AM05 run on antiperovskite Ca3NSb finished: volume = 22.3 Å³ per atom; vs experiment: volume 22.87 Å³/atom (diffraction)
LDA run on cubic SnPb3 (Pm-3m) finished: volume = 28.2 Å³ per atom
r²SCAN run on trigonal Li2TiN2 (P-3m1) finished: volume = 8.7 Å³ per atom
PET-OMat-S (machine-learned potential) run on NiAlO3 (R-3) finished: volume = 9.3 Å³ per atom
r²SCAN run on tetragonal TiVAs (P4/nmm) finished: volume = 16.0 Å³ per atom
rev-vdW-DF2 run on alpha-PbO (P4/nmm), -3% uniaxial strain along [001] finished: volume = 20.0 Å³ per atom; vs experiment: unstrained PbO (P4/nmm): volume 19.64 Å³/atom (diffraction)
HSE06 run on Hg2Zn2STe3 (Pm), at 4 GPa finished: volume = 27.6 Å³ per atom
rigid-ion Morse (force field) run on TiGeO4 (I-4m2), -1.2% biaxial strain in the (110) plane finished: volume = 10.6 Å³ per atom